DFT results

Crystal	Symmetry	System	observed	Method	Remark	Result
Pb2Ga2O5	No. 71	-	-	r²SCAN	-	formation energy -1.4 eV/atom
MgIn2SnAs4	P1	-	-	SCAN	doubtful: it includes the strain energy of another functional's geometry	formation energy -0.3 eV/atom
TiMoVO6	No. 163	-	-	TASK	-	largest spin moment on one atom 1.676 μB
Ca2V3O8	No. 12	+1.5% (001) biaxial strain	-	N12	-	density of states within about 0.4 eV of the Fermi level 0.328 states/eV per atom; spin polarisation near the Fermi level 95.89 %; largest spin moment on one atom 0.968 μB
In5Ga2As2Sb5	R3m	-	-	PET-OMat-S (machine-learned potential)	-	elastic constant C44 18.27 GPa; Poisson's ratio (Hill average) 0.283; Vickers hardness (empirical estimate) 3.111 GPa; longitudinal speed of sound in a polycrystal 3.572 km/s; transverse speed of sound in a polycrystal 1.965 km/s; elastic Debye temperature 203.8 K
C16H10HgN4O2	No. 2	-	volume = 10.44 Å³/atom (85 K, diffraction)	rVV10	-	volume 10 Å³/atom
ZnAl4P4S	No. 160	-	-	SevenNet-0 (machine-learned potential)	without LO-TO splitting	highest zone-center phonon 422 cm-1
Ca3PbSe4	No. 123	-	-	WC	-	volume 26 Å³/atom
NaInAs	C2/m	-	-	r²SCAN	-	volume 27 Å³/atom
BaRhIrSn2	No. 129	-	-	SCAN	-	formation energy -0.6 eV/atom
MgCdSSe	No. 160	-	-	r²SCAN	-	volume 26 Å³/atom
Sr2RhNiSi2	P-4m2	-	-	SevenNet-l3i5 (machine-learned potential)	-	lowest optical phonon at the zone centre (negative if imaginary) 70.19 cm⁻¹
Ta2ReS6	No. 8	-	-	r²SCAN+D3(BJ)	-	lattice constant a 5.619 Å; lattice constant b 9.731 Å; lattice constant c 6.367 Å; density 7.385 g/cm³; mean distance to the nearest neighbour 2.407 Å; β of the conventional cell 106.9 °
Y3In3Se2S4	No. 1	-	-	evGW0@r²SCAN	-	calculated smallest direct gap 1.586 eV
CO2	No. 225	-	-	vdW-DF-cx	-	formation energy 1.8 eV/atom
InAlO3	No. 161	-	-	MACE-MPA-0+D3(BJ) (machine-learned potential)	-	lowest optical phonon at the zone centre (negative if imaginary) 140.2 cm⁻¹
CaNb2O6	C2/m	-	-	r²SCAN	-	bulk modulus 103 GPa
AgCu3Al8	No. 21	-	-	GGA-PBEsol	-	calculated band gap 0.0 eV
ZnAl2SiN4	No. 121	-	-	LDA	-	calculated smallest direct gap 3.420 eV
Zr4NiPdGe2Si2	No. 8	-	-	r²SCAN+rVV10	-	density of states within about 0.2 eV of the Fermi level 0.456 states/eV per atom
CoAl5	P4/mmm	-	-	EAM (force field)	-	volume 16 Å³/atom
Cu5PdNi2	No. 139	-	-	HSE	-	formation energy 0.0 eV/atom
NpH3	P-3m1	+3.6% biaxial strain in the (0001) plane, other dimensions held	-	GAM	-	largest spin moment on one atom 3.812 μB
ZrPd2Ga	No. 194	-	-	r²SCAN	-	density of states within about 0.2 eV of the Fermi level 0.570 states/eV per atom